* PbSrCl4 [No. 129]: r2SCAN+D3(BJ) hole mass (harmonic mean over directions) 1.518 m_e
* Sn4GeSi7 [No. 6], (001)-plane biaxial strain: -3%: PET-OMAD-S (machine-learned potential) volume 23.5 Å³ per atom
* 1T-hafnium diselenide [No. 164], shear strain of +1.5% between the [11-20] and [0001] directions: PBE+D3(BJ) mean distance to the nearest neighbour 2.665 Å, shortest distance from Se to its first shell of neighbours 2.665 Å, longest distance from Se to its first shell of neighbours 2.667 Å
* InCo3N [No. 221]: rSCAN density of states at the Fermi level 0.303 states/eV per atom, spin polarisation near the Fermi level -52.57 %, largest spin moment on one atom 1.102 μB
* WTiO5 [No. 38], (010)-plane biaxial strain: -1.2%: PET-OMAD-S (machine-learned potential) volume 12.7 Å³ per atom
* Al3NP2 [No. 156], fixed Ga3NP2 cell: PET-OMat-S (machine-learned potential) bulk modulus 84 GPa
* Al3GaN4 [No. 115], external pressure of 20 GPa: DFT-PBEsol lowest optical phonon at the zone centre (negative if imaginary) 183.9 cm⁻¹, mean electronic relative permittivity 4.712, long-wavelength refractive index (mean over directions) 2.171, birefringence (extraordinary less ordinary index) 0.002
* TiZr2Hf3N6 [No. 12], uniaxial strain ε = +1.2% along [001]: DFT-r2SCAN lattice constant a 10.03 Å, lattice constant b 4.490 Å, lattice constant c 6.471 Å, density 10.22 g/cm³, mean distance to the nearest neighbour 2.220 Å, shortest distance from Hf to its first shell of neighbours 2.195 Å
* cubic perovskite barium ruthenate [No. 221]: DFT-HSE06 magnetic moment 0.40 μB per atom; vs measured: saturation moment per atom 0.16 μB (3C cubic perovskite)
* RhPt [R-3m], -1.6% biaxial strain in the (0001) plane: DFT (LDA) density of states within about 0.2 eV of the Fermi level 1.649 states/eV per atom, mean Fermi velocity 4.408 10⁵ m/s
* NiFe2Bi3O9 [No. 12]: DFT-r2SCAN largest spin moment on one atom 3.960 μB
* ZrCuHg2 [F-43m], +2% biaxial strain in the (001) plane: PET-MAD-S 1.6 (machine-learned potential) volume 18.8 Å³ per atom; vs measured: unstrained ZrCuHg2 (F-43m): volume 21.07 Å³/atom (diffraction)